How well do first-principles methods describe Er5C2Br9 (P21/c)?

Volume: calculated: r2SCAN+rVV10 27.23 Å³/atom | expt.: 27.84 Å³/atom (diffraction)